Computed values

r²SCAN run on Au2CoLa7 [No. 15] finished: mean Bader basin volume (La) = 28.1 Å³, mean Bader basin volume (Co) = 23.7 Å³, mean Bader basin volume (Au) = 35.4 Å³
r²SCAN run on SnCaSr [No. 216] finished: volume = 39.3 Å³ per atom [measured: SnCaSr (Pnma): volume 35.12 Å³/atom (diffraction)]
r²SCAN run on MoAlB MAB phase [Cmcm] finished: interband ε2 (0.5 eV) = 25, interband ε2 (0.75 eV) = 23, interband ε2 (1 eV) = 19, interband ε2 (1.25 eV) = 13, interband ε2 (1.5 eV) = 9.7, interband ε2 (2 eV) = 12
r2SCAN+rVV10 run on InBaNaSe3 [No. 63] finished: volume = 28.5 Å³ per atom
r²SCAN run on GaPt2Mg4Si [No. 187] finished: mean interband ε2 from 800 to 2500 nm = 15
r²SCAN run on Na2SbF5 [P212121] finished: energy above hull = 0.0 meV/atom, cohesive energy = 3.91 eV/atom, density = 3.59 g/cm³, formation energy with spin-orbit coupling = -2.770 eV/atom [measured: density 3.541 g/cm³ (orthorhombic, X-ray)]
r²SCAN run on Ag2Sr4N [No. 139] finished: volume = 30.8 Å³ per atom
r²SCAN run on Y2GaSn [P21/m] finished: reflectance (450 nm) = 42 %, reflectance (550 nm) = 44 %, reflectance (633 nm) = 41 %, reflectance (650 nm) = 41 %